{"compound": "HfScZr2Cu4Si8", "space_group": "I4mm", "method": "GGA-PBEsol", "calculated band gap [eV]": 0.00}
{"compound": "moganite (SiO2)", "space_group": "C2/c", "system": "(001)-oriented surface, d_slab = 10.3 Å", "experiment": "bulk SiO2 (quartz, P3121): band gap 9.0 eV (approximate)", "method": "r2SCAN meta-GGA", "calculated band gap [eV]": 2.59}
{"compound": "Ga1 N3 Sc2", "space_group": "I4/mmm", "system": "(001)-oriented surface, d_slab = 6.6 Å", "method": "DFT-LDA", "calculated band gap [eV]": 0.85}
{"compound": "C2 Nb1 Ta1", "space_group": "R-3m", "system": "(10-10)-oriented surface, d_slab = 3.6 Å", "method": "r2SCAN meta-GGA", "calculated band gap [eV]": 0.00}
{"compound": "LaLuN2", "space_group": "P4/mmm", "method": "optB88-vdW", "calculated band gap [eV]": 0.00}
{"compound": "Al3 Ga1 N4", "space_group": "Pmn21", "system": "(100)-oriented surface, d_slab = 4.7 Å", "experiment": "Al3 Ga1 N4 (alloy, P63mc): band gap 5.2 eV (film, doped, 295 K, photoluminescence)", "method": "PBE0@PBE", "calculated band gap [eV]": 3.80}
{"compound": "C4 Cs1 Cu1 Ir1 Rb3", "space_group": "P3m1", "method": "HSE06 hybrid DFT", "calculated band gap [eV]": 1.32}
{"compound": "O2 Ti3", "space_group": "R-3c", "system": "(10-11)-oriented surface, d_slab = 4.2 Å", "method": "GGA-PBEsol", "calculated band gap [eV]": 0.00}
{"compound": "ZrTiO4", "space_group": "Pmma", "system": "(100) surface, 3.9 Å film", "experiment": "bulk ZrTiO4 (alloy, Pbcn): band gap 3.65 eV (diffuse reflectance at room temperature)", "method": "r2SCAN0", "calculated band gap [eV]": 5.67}
{"compound": "Al1 Cd1 S7 Y3", "space_group": "P63", "method": "HSE06 hybrid DFT", "calculated band gap [eV]": 3.21}
{"compound": "Ge1 Se1 Sn2 Te2", "space_group": "P3m1", "system": "(11-20)-oriented surface, d_slab = 8.5 Å", "method": "HSEsol", "calculated band gap [eV]": 1.15}
{"compound": "As2 Ga1 In1", "space_group": "P3m1", "experiment": "Ga0.5In0.5As (alloy): band gap 0.8 eV (polycrystal, 100 K, direct, n = 5e16 to 2.5e18 cm-3, photoconductivity)", "method": "HSE03", "calculated band gap [eV]": 0.30}